According to r2SCAN, tetragonal Pt2Ni2AgIrAl6 in I4mm has a ρ of 9.865 g/cc, an average nearest-neighbour interatomic distance of 2.552 Å, a lattice parameter a of 4.262 Å, a lattice constant c of 17.97 Å, a mean nearest-neighbour (NN) distance of silver for a coordination number of 14 of 2.822 Å and a mean nearest-neighbour (NN) distance of iridium for a coordination number of 14 of 2.806 Å. At the HISS level, orthorhombic Ir6Zn3ZrAl2 in Immm (-1.5% biaxial strain in the (100) plane) shows a volume per atom of 13.7 Å3/atom. Experiment gives unstrained CsCdCl3 (P63/mmc) an optical gap of 4.75 eV (optical absorption). According to PBEsol, cubic CsCdCl3 in Pm-3m (+4.5% biaxial strain in the (001) plane) has a calculated band gap E_g of 1.49 eV. According to r²SCAN+rVV10, Ti3S2Te4 in P3m1 (at 2 GPa) has a lattice parameter a of 3.606 Å, a lattice constant c of 18.76 Å, a ρ of 5.646 g/cc, an average nearest-neighbour interatomic distance of 2.596 Å, a minimum first-shell distance around Ti of 2.406 Å and a longest Ti–neighbour distance in the first coordination sphere of 2.731 Å. According to PBEsol, trigonal CsK2Nb3O9 in P3m1 (remark: doubtful) has a directional harmonic mean hole mass ⟨1/m_h*⟩⁻¹ of 1.730 mₑ. According to r²SCAN+SOC, trigonal VCr2S6 in P-31m (remark: doubtful: it includes the strain energy of another functional's geometry) has a ΔH_mix relative to VS2 (P-3m1) and CrS2 (P-3m1) of -4.921 meV per atom. At the GW (G₀W₀@r²SCAN) level, orthorhombic CaMg2Te3 in Immm shows a calculated direct band gap of 2.789 eV. According to WC, orthorhombic CdHgSTe in Pmm2 has a formation energy per atom of -0.34 eV/atom. At the PBEsol level, FeLa2TiO6 in P21/c shows a density of states within about 0.4 eV of the Fermi energy of 0.308 states/eV per atom, a spin polarization around the Fermi energy of -99.12 % and a largest local spin magnetic moment μ_spin of 3.459 μ_B. At the HSE06 level, cubic SrHfF6 in Fm-3m (started as R-3) shows a calculated direct band gap of 9.282 eV and a total-energy difference E − E_Fm-3m of 0.00 meV per atom. According to Stillinger-Weber (force field), orthorhombic CdZn4Se4Te in Imm2 (remark: without LO-TO splitting) has a highest phonon wavenumber at q = 0 (without LO–TO splitting) of 328 1/cm. At the PBEsol+DMFT level, tetragonal ScZrV2P2 in I4mm shows a largest persistent d-electron local moment in the paramagnet of 0.146 μ_B, a largest unscreened (instantaneous) d-shell local moment of 1.812 μ_B and a quasi-particle mass in units of the bare band mass of 1.172. At the PBEsol+SOC level, cubic Rb2PdCuF6 in Fm-3m (on the lattice of Rb2PdAgF6) shows a density of states within about 0.2 eV of the Fermi energy of 0.408 states/eV per atom and a largest local spin magnetic moment μ_spin of 0.001 μ_B. At the r2SCAN level, orthorhombic Sc4Y3N7 in Immm shows a volume per atom of 12.8 Å3/atom. According to PBEsol, Al4AsSb3 in I-42m (remark: doubtful) has a low-frequency dielectric constant of 13.1. At the PBEsol level, tetragonal Ba2SeTe in P4/mmm shows a formation energy per atom of -1.88 eV/atom.